Simulation summary

[DFT (r2SCAN)] Ta-Pt compound Ta3Pt (No. 223): incompressibility = 240 GPa
[DFT (PBEsol)] CuInTe2 (copper indium telluride) (No. 122): lowest zone-centre optic mode frequency (negative when imaginary) = 48.06 cm^-1, average κL at 300 K = 8.383 W m-1 K-1, 300 K lattice thermal conductivity (LTC) transverse to the c axis = 8.497 W m-1 K-1, lattice contribution to the c-axis thermal conductivity at 300 K = 8.154 W m-1 K-1, average lattice thermal conductivity of the isotopically pure crystal at 300 K = 8.508 W m-1 K-1; vs experimental value: thermal conductivity = 4.9 W/(m K) (chalcopyrite, 300 K), thermal conductivity = 4.8 W/(m K) (300 K, less the electrons' part)
[hybrid DFT (HSE06)] CaZnSi (calcium zinc silicide) (No. 12): DOS within ~0.2 eV of EF = 0.201 states/eV per atom
[HSE06+D3(BJ)] orthorhombic black P, -0.75% uniaxial strain along [100] (remark: without LO-TO splitting): maximum zone-center phonon frequency (no LO-TO splitting) = 499 cm^-1; vs experimental value: unstrained P (orthorhombic A17 black phosphorus, Cmce): highest zone-centre phonon = 467 cm⁻¹ (Raman)